Simulation summary

| formula | symmetry | system | functional | remark | result | expt. |
|---|---|---|---|---|---|---|
| ordered Mg₀.₂₅Zn₀.₇₅Se | Pm | - | r2SCAN | - | volume 23.6 Å³/atom | - |
| TaP | I41md | +1.5% biaxial strain in the (100) plane | r2SCAN | - | lattice constant c 11.59 Å; density 10.97 g/cm³; mean distance to the nearest neighbour 2.542 Å; shortest distance from P to its first shell of neighbours 2.538 Å; longest distance from P to its first shell of neighbours 2.554 Å; strain normal to the (100) plane -1.182 % | unstrained TaP (I41md): density 11.1 g/cm³; unstrained TaP (body-centred tetragonal, non-centrosymmetric, I41md): a = 3.32, c = 11.34 Å (single crystal, 300 K, x-ray diffraction) |
| Ti4RuNiAl6 | Imm2 | - | MACE-MPA-0 (machine-learned potential) | - | formation energy -0.46 eV/atom | - |
| W3Si5C8 | P3m1 | - | PET-OMat-S (machine-learned potential) | - | elastic constant C44 75.36 GPa; Poisson's ratio (Hill average) 0.301; longitudinal speed of sound in a polycrystal 6.982 km/s; transverse speed of sound in a polycrystal 3.724 km/s; elastic Debye temperature 549.9 K | - |
| LaNiNb2O7F | P4/mmm | - | PBEsol | - | magnetic moment 0.17 μB/atom | - |
| CdTl₂SiS₄ | I4̄2m | - | PBEsol | doubtful | mean electronic relative permittivity 7.986; long-wavelength refractive index (mean over directions) 2.826 | - |
| SnRuLa | P4/nmm | - | PET-MAD-S 1.6 (machine-learned potential) | - | bulk modulus 61 GPa | - |
| SnHfSc | P4/nmm | - | v2-sregTM | - | density of states within about 0.2 eV of the Fermi level 0.635 states/eV per atom | - |